DFT results

Ga2S3 (space group Cmc21), two-dimensional crystal, 1 layer; rVV10; cleavage energy Ecl: 0.4 J m⁻²
Cu4MnTe4 (space group I-42m), (0 0 1) surface plane, 17.7 Å film; DFT (r2SCAN); calculated bandgap energy: 0.0 eV
MgNi2As (space group Cmcm); mTASK; average DOS within approximately ±0.2 eV of the Fermi level: 0.416 states/eV per atom
double perovskite Ba2CdTeO6, (1 1 0) surface plane, 11.8 Å film; HISS+SOC; IP: 7.3 eV
SrPd2Al (space group Pmmn), (0 1 0) surface plane, 13.7 Å film; hybrid DFT (HSE06); calculated bandgap energy: 0.0 eV
WAs2 (space group C2/m), Y-on-W substitution, 1 in 12; r2SCAN+SOC (remark: doubtful: it includes the strain energy of another functional's geometry); substitutional energy: -1.7 eV
NiCu3Al (space group R3m), (11-20) surface plane, 5.2 Å film; EAM (force field); surface formation energy: 1.6 J m⁻²
SrCuO6I (space group P312); DFT (r2SCAN); largest atomic spin magnetic moment: 1.018 μ_B
Ba8Cu3Au3Zn2 (space group Fmm2); AM05 (remark: doubtful: it includes the strain energy of another functional's geometry); formation enthalpy: -0.2 eV atom⁻¹
NdCuGa3 (space group I4mm); DFT (PBEsol); magnetic moment: 0.7 Bohr magnetons per atom
Hf8CN4 (space group R-3m), As-on-N substitution (site 2 of 2), 1 in 8; OFR2 (remark: doubtful: it includes the strain energy of another functional's geometry); substitutional energy: 4.5 eV
GaAl2Te3 (space group C2/m), two-dimensional crystal, 2 layers; r2SCAN+D3(BJ); calculated bandgap energy: 1.9 eV
Co4NiIn5 (space group P4/mmm), (110) surface, 4.4 Å film; hybrid DFT (HSE06); average DOS within approximately ±0.2 eV of the Fermi level: 0.272 states/eV per atom; spin polarization near the Fermi level: 11.94 %; largest atomic spin magnetic moment: 1.971 μ_B
PtGeTe (space group Pca21), (1 0 0) surface plane, 12.5 Å film; rev-vdW-DF2; electron work function: 4.8 eV
K4InBr5 (space group I4/m); hybrid DFT (HSE06); calculated bandgap energy: 3.8 eV
SrRuPb2O6 (space group P21/c); DFT (PBEsol); longitudinal wave velocity of the polycrystalline aggregate: 4.142 km/s; polycrystalline transverse sound velocity: 2.053 km/s; θD from the mean sound velocity: 282.2 K
MnIr2Ga (space group Fm-3m), Fe substituting for Mn, 1 in 8; DFT (PBEsol); average DOS within approximately ±0.4 eV of the Fermi level: 0.566 states/eV per atom; spin polarization near the Fermi level: 65.33 %; total spin moment ms of the cell: 33.09 μ_B; largest atomic spin magnetic moment: 3.446 μ_B
KGeCl3 (space group P-1), neutral Cl vacancy (4-fold site), 30-atom cell; DFT-LDA; total spin moment ms of the cell: 1 μ_B; largest atomic spin magnetic moment: 0.555 μ_B
VMoO5 (space group P4/n); hybrid DFT (HSE06) (remark: doubtful); calculated maximum bandgap in the neighbourhood of the Fermi energy: 2.472 eV [expt.: band gap = 1.6 eV (photoacoustic spectroscopy)]
CrRh8 (space group I4/mmm); DFT (r2SCAN); unit-cell edge length a: 8.021 angstrom; cell parameter along the c axis: 3.766 angstrom; mass per unit volume: 12.00 g/cm^3; average distance from each atom to its closest neighbor: 2.613 angstrom; shortest interatomic distance: 2.582 angstrom
In5Ga3Te4Se4 (space group Cm); rVV10; wavenumber of the lowest-lying optical phonon at the Brillouin zone centre (negative if imaginary): 20.66 cm^-1
Sc3Pt3CuGe2 (space group P-62m), (10-10) surface plane, 22.7 Å film; hybrid DFT (HSE06); calculated bandgap energy: 0.0 eV
TaWCr2 (space group P4/mmm); DFT (PBEsol); elastic tensor component C33: 478.5 GPa; elastic tensor component C44: 90.11 GPa; Hill-averaged Poisson ratio: 0.317
Ti6Co7 (space group R-3m), (10-11) surface plane, 4.0 Å film; DFT (r2SCAN) (remark: doubtful); surface formation energy: 2.5 J m⁻²